DFT results

Calculations on C10H6Al2F4N4 [C2/m] with HSE06+D3 yield an atomic volume of 12 A^3/atom. Calculations on Y4SeTe5 [C2/m, No. 12] with HISS yield an atomic volume of 34 A^3/atom. With r2SCAN meta-GGA, we obtain for Ba2CaAu intermetallic [Pmmn, No. 59] ((100) plane strained biaxially by -1.6%) an atomic volume of 44 A^3/atom. With r2SCAN meta-GGA, we obtain for calcium orthovanadate [C2/m, No. 12] an atomic volume of 13 A^3/atom. Measurements on unstrained Ta2O5 (Pmmm) find a volume of 12.73 Å³/atom (diffraction). With r2SCAN meta-GGA, we obtain for B-tantalum pentoxide (+0.75% [100] uniaxial strain) an atomic volume of 12 A^3/atom. With HSE06 hybrid DFT, we obtain for ScSb2O4Cl [P4/mmm, No. 123] an atomic volume of 15 A^3/atom. With GGA-PBEsol, we obtain for Ta2TiSi2C5 [P3m1, No. 156] (at 10 GPa) an atomic volume of 12 A^3/atom. Calculations on Hf2Zr3Se4Te6 [Cm, No. 8] (-3% [100] uniaxial strain) with r²SCAN+D3(BJ) yield an atomic volume of 28 A^3/atom.